DFT results

InVSe2 [P-6m2], +1.5% shear strain between [0001] and [1-100] by MACE-MPA-0 (machine-learned potential) (remark: without LO-TO splitting) → highest zone-center phonon frequency 284 cm⁻¹
trigonal CdZnSSe [P3m1, no. 156] by Stillinger-Weber (force field) → volume 23.8 Å³ per atom
monoclinic In3CrNi2O6 [C2/m, no. 12] by DFT-PBEsol → volume 12.2 Å³ per atom
Sb2Al3As5 [I-4m2], at 3 GPa by SCAN → density of states within about 0.2 eV of the Fermi level 0.161 states/eV per atom
tetragonal CaCdMgSi2 [I-4m2, no. 119] by DFT-r2SCAN (remark: without LO-TO splitting) → highest zone-center phonon frequency 427 cm⁻¹
Ac2SH4 [R-3m] by PET-OMat-S+D3(BJ) (machine-learned potential) (remark: without LO-TO splitting) → highest zone-center phonon frequency 1177 cm⁻¹
Ca2Sn3O8 [C2/m], +2% uniaxial strain along [010], other dimensions held by DFT-PBEsol → static dielectric constant 10.1
monoclinic MgCdZnTeSe2 [C2, no. 5] by PET-MAD-S 1.6 (machine-learned potential) → transverse speed of sound in a polycrystal 1.973 km/s, elastic Debye temperature 217.0 K
rhombohedral Ca3SiO5 [R3m], +1% uniaxial strain along [0001], other dimensions held by DFT-HSE06 → calculated smallest direct gap 4.837 eV
trigonal ordered Cd0.2Zn0.8Te [P3m1, no. 156], +1% biaxial strain in the (0001) plane by PET-OMat-S (machine-learned potential) → volume 31.3 Å³ per atom
monoclinic CsLiMgO2 [C2/m, no. 12] by vdW-DF-cx (remark: doubtful: it includes the strain energy of another functional's geometry) → formation energy -2.11 eV per atom
monoclinic Be2Zn2TeS3 [Pm, no. 6] by DFT-PBEsol → bulk modulus 76 GPa
rhombohedral ordered HgS0.4Se0.6 [R3m, no. 160] by DFT-PBEsol (remark: without LO-TO splitting) → highest zone-center phonon frequency 267 cm⁻¹
Hg4Zn3Se2Te5 [R3m], +1.6% biaxial strain in the (11-20) plane by DFT-PBEsol → energy relative to the unstrained cell 3.544 meV/atom, mean in-plane stress, positive in tension 1.213 GPa
Sc2AuCuGe2 [P3m1] by DFT-PBEsol (remark: without LO-TO splitting) → highest zone-center phonon frequency 272 cm⁻¹
rocksalt scandium monosulphide by PET-OMAD-S (machine-learned potential) → volume 17.0 Å³ per atom [experimental value: volume 17.23 Å³/atom (diffraction)]
tetragonal TaPd [P4/nmm, no. 129], +3% biaxial strain in the (001) plane, other dimensions held by DFT-PBEsol (remark: without LO-TO splitting) → highest zone-center phonon frequency 175 cm⁻¹
rhombohedral Sc2NaCuO4 [R-3m, no. 166], 1 + 1 superlattice by DFT-PBEsol → formation energy -2.56 eV per atom
rhombohedral In3Al2PSb4 [R3m, no. 160] by DFT-r2SCAN → formation energy -0.26 eV per atom
hexagonal CaSi2 (calcium disilicide) [P6/mmm, no. 191], on the lattice of BaSi2 by M06-SX (remark: doubtful) → mean Fermi velocity 10.24 10⁵ m/s
Ga4PAsSb2 [Pmm2] by PBEsol+D4+SOC → lowest optical phonon at the zone centre (negative if imaginary) 44.00 cm⁻¹
tetragonal PtNiCu2 [I-4m2, no. 119] by r²SCAN+rVV10 (remark: doubtful) → mean Fermi velocity 2.039 10⁵ m/s
h-BN-type magnesia by DFT-HSE06 → calculated band gap 5.07 eV [experimental value: MgO (rock-salt, Fm-3m): band gap 7.8 eV (approximate)]
β-aluminium titanate [Cmcm, no. 63], +2% uniaxial strain along [001] by DFT-r2SCAN → volume 10.3 Å³ per atom